Formula; Symmetry; System; Theory; Remark; Result; lab value
silicon(IV) oxide (SiO₂); Fddd; -; PBEsol; -; "lattice constant a 4.738 Å; lattice constant b 9.483 Å; lattice constant c 14.80 Å; density 2.400 g/cm³; mean distance to the nearest neighbour 1.616 Å; shortest distance from Si to its first shell of neighbours 1.611 Å"; SiO2 (amorphous, fused quartz glass): density = 2.2 g/cm³ (293 K)
Al₂CS; R3m; -1% (0001) biaxial strain; HSE06@PBE; -; calculated smallest direct gap 2.737 eV; -
AlY₃N₄; P3m1; -; WC; -; calculated band gap 1.61 eV; -
Sn₂S₂SeTe; -; free-standing 2D crystal; HSE06; doubtful: the step to a band edge, which was taken from another method's bands, may not hold here; ionization potential 5.32 eV; -
β1-ZnNi; P4/mmm; -; PBEsol; -; volume 11.5 Å³ per atom; volume = 12.19 Å³/atom (diffraction)
ZnCuO₂; P3m1; -; r2SCAN+D4; -; density of states within about 0.4 eV of the Fermi level 0.684 states/eV per atom; -
CdPbTe₂; R3̄m; +1.5% (0001) biaxial strain; LDA; -; volume 29.9 Å³ per atom; -
Zn2SnGeO6; R3; +0.8% biaxial strain in the (10-10) plane; PBEsol; doubtful; hole mass (harmonic mean over directions) 2.553 m_e; -
Ni₄GeSi; P6̄m2; keeping the Pt₄GeSi lattice; PBEsol; -; "mean distance to the nearest neighbour 2.476 Å; mean distance from the Ni site to its first shell of neighbours 2.772 Å"; -
NbMn3P4O16; Pm; -; PBE+U; -; formation energy -2.60 eV per atom; -
CuMg₂CdO₄; Pm; -; PBEsol; -; "density of states within about 0.2 eV of the Fermi level 0.375 states/eV per atom; spin polarisation near the Fermi level -91.46 %; largest spin moment on one atom 0.601 μB"; -
AgBiO2; P4mm; on the lattice of AuBiO2; MACE-MPA-0 (machine-learned potential); "doubtful: it relaxed to a cell whose proportions differ from the given one's by over 8%; without LO-TO splitting"; highest zone-center phonon frequency 361 cm⁻¹; -